W2B (space group I4/mcm)
functional: BLYP
density of states within about 0.4 eV of the Fermi level: 0.575 states/eV per atom

Co-Ni-Al compound CoNiAl₆ (space group No. 160), (11-20) facet, 5.5 Å thick
functional: PBEsol
work function: 4.27 eV

hafnium cobalt nickel silicide (Hf₃Co₂NiSi₃) (space group No. 156)
functional: PBEsol
volume: 15.9 Å³/atom

barium vanadium oxide (Ba₂V₂O₇) (space group No. 12), (110) facet, 6.2 Å thick
functional: r2SCAN
ionization energy: 5.62 eV

(110) TiHfCN surface (space group No. 123), 6.6 Å thick
functional: r2SCAN
remark: doubtful
work function: 2.98 eV

MgIrZn, (110) film, about 9 Å thick, with In for the outermost Mg
functional: WC
work function: 4.71 eV

vanadium tungsten oxide (V₆WO₁₂) (space group No. 148), (10-11) facet, 11.2 Å thick
functional: r2SCAN
surface energy: 1.27 J/m2

Ge₄Si₉C (space group No. 8)
functional: PBEsol
volume: 18.9 Å³/atom

CaMgTe₂O₈ (space group No. 164)
functional: DD-r2SCANH
calculated band gap: 5.67 eV

Ba-Ir-Ga compound BaIrGa₂ (space group No. 166)
functional: HISS
density of states within about 0.2 eV of the Fermi level: 0.497 states/eV per atom
mean Fermi velocity: 6.112 10⁵ m/s

InGa₅Te₄S₂ (space group No. 8), sheet, 3-layer
functional: HISS
mean electron mass: 0.31 m_e

W-Mo-Al compound WMoAl₂ (space group No. 99), (110) facet, 4.6 Å thick
functional: PBEsol
density of states within about 0.2 eV of the Fermi level: 0.387 states/eV per atom

Eu2Se3S (space group Imm2)
functional: SOGGA
remark: doubtful: it includes the strain energy of another functional's geometry
energy of formation: -1.36 eV/atom

strontium titanium antimonide (SrTiSb₂) (space group No. 166), (11-20) facet, 6.2 Å thick
functional: HSEsol
calculated band gap: 0.00 eV

Hf2Co6B, (111) film, about 9 Å thick (on the ordered crystal's own axes), with Fe for the outermost Co
functional: HSE06
calculated band gap: 0.00 eV

zinc tantalum vanadium oxide (ZnTaVO₆) (space group No. 8)
functional: PET-OMat-S (machine-learned potential)
volume: 12.1 Å³/atom

Ni-Zn-Sn-Pb compound Ni₂ZnSn₂Pb₂ (space group No. 8)
functional: MACE-MPA-0 (machine-learned potential)
volume: 21.6 Å³/atom

(11-20) Na₂TiTeO₆ surface (space group No. 148), 10.8 Å thick
functional: HSE06
ionization energy: 7.77 eV

Zr-Rh-Ga compound Zr₄RhGa (space group No. 97)
functional: TM
density of states within about 0.4 eV of the Fermi level: 1.052 states/eV per atom

(11-20) HfTi₂C₂N surface (space group No. 156), 6.2 Å thick
functional: HSE06
work function: 3.19 eV

Sc-Ru-Sn compound ScRu₄Sn₆ (space group No. 121), (001) facet, 14.6 Å thick
functional: PBEsol
work function: 4.66 eV

Fe-Al compound Fe₃Al₄ (space group No. 139), (100) facet, 7.4 Å thick
functional: PBEsol
surface energy: 2.46 J/m2

KAg2PSe4 (space group I-42m), (100) surface, 3.4 Å film
functional: PBEsol
electron affinity: 3.39 eV

WMoS2Se2 (space group C2/m)
functional: HSE06+D3
calculated band gap: 1.49 eV
measured: WMoS2Se2 (alloy, P63/mmc): optical gap 1.74 eV (nanostructure, UV-Vis absorbance)